Volume: theory against experiment

CaCuP2O7 (P21/c). Calculations give 12.84 Å³/atom with revPBE, 11.83 Å³/atom with PBE+D3, 11.73 Å³/atom with PBEsol, 11.56 Å³/atom with r2SCAN+rVV10, 12.32 Å³/atom with PBE, 11.97 Å³/atom with PBE0, 11.2 Å³/atom with LDA and 11.6 Å³/atom with r2SCAN+D4. In the lab it is 11.77 Å³/atom (diffraction).

anti-Th3P4-type Nd4Sb3. Calculations give 30.24 Å³/atom with r2SCAN+rVV10. In the lab it is 29.38 Å³/atom (diffraction) and 29.72 Å³/atom (diffraction).

ScFe6Ga6 (Immm). Calculations give 13.92 Å³/atom with PET-OMat-S (machine-learned potential), 13.84 Å³/atom with r2SCAN, 12.77 Å³/atom with LDA and 13.89 Å³/atom with PBE. Experiment gives 13.99 Å³/atom (diffraction).

Nd3TaO7 (C2221). Calculations give 14.7 Å³/atom with r2SCAN and 14.46 Å³/atom with PBEsol. In the lab it is 14.38 Å³/atom (298 K, diffraction).

BaMn2V2O8 (I41/acd). Calculations give 13.23 Å³/atom with r2SCAN+U. In the lab it is 13.03 Å³/atom (diffraction).

SmFeSb3 (Pbcm). Calculations give 24.35 Å³/atom with r2SCAN. Measurements give 23.31 Å³/atom (298 K, diffraction).

β-Yb2Si2O7. Calculations give 12.65 Å³/atom with r2SCAN. In the lab it is 12.62 Å³/atom (diffraction).

Nb5Cu4Si4 (I4/m). Calculations give 14.45 Å³/atom with MACE-MPA-0 (machine-learned potential), 14.55 Å³/atom with PBE, 14.31 Å³/atom with r2SCAN and 13.79 Å³/atom with LDA. In the lab it is 14.38 Å³/atom (diffraction).

NaBa4Ru3O12 (P63mc). Calculations give 14.04 Å³/atom with r2SCAN. In the lab it is 13.99 Å³/atom (diffraction).

C3H5LiO2 (P21/c). Calculations give 8.85 Å³/atom with r2SCAN+rVV10. In the lab it is 9.36 Å³/atom (160 K, diffraction).

Mo3Ni2N (P4132). Calculations give 12.03 Å³/atom with r2SCAN. Experiment gives 12.17 Å³/atom (diffraction).

K2CuF4 (I4/mmm). Calculations give 14.96 Å³/atom with r2SCAN+rVV10, 15.25 Å³/atom with r2SCAN and 15.38 Å³/atom with r2SCAN+U. Measurements give 15.64 Å³/atom (diffraction).

K3H5P4O14 (C2/c). Calculations give 12.58 Å³/atom with r2SCAN. Measurements give 12.66 Å³/atom (diffraction).

Rh5B4 (P63/mmc). Calculations give 10.92 Å³/atom with PET-OMat-S (machine-learned potential), 10.76 Å³/atom with r2SCAN, 10.92 Å³/atom with PBE, 10.56 Å³/atom with PET-OMAD-S (machine-learned potential), 10.76 Å³/atom with PET-MAD-S 1.6 (machine-learned potential), 10.92 Å³/atom with MACE-MPA-0 (machine-learned potential) and 10.61 Å³/atom with PBEsol. In the lab it is 10.72 Å³/atom (diffraction).

Y(OH)3 (P63/m). Calculations give 8.89 Å³/atom with PBE, 8.036 Å³/atom with LDA and 8.826 Å³/atom with MACE-MPA-0 (machine-learned potential). In the lab it is 8.59 Å³/atom (diffraction).

CsNaSnF6 (Pbcn). Calculations give 17.18 Å³/atom with r2SCAN. Experiment gives 17.40 Å³/atom (diffraction).